Simulation summary

1. In2BSb3 [Imm2], +2.4% uniaxial strain along [001]: PET-MAD-S 1.6 (machine-learned potential) volume 28 Å³/atom
2. MoSSe [P-6m2]: SevenNet-0+D3(BJ) (machine-learned potential) volume 19 Å³/atom
3. HfZrN2 [P-6m2], -2% uniaxial strain along [0001]: PET-MAD-S 1.6 (machine-learned potential) volume 12 Å³/atom
4. KH2N [I-4]: PBEsol volume 19 Å³/atom; vs measured: KH2N (P21/m): volume 13.86 Å³/atom (diffraction)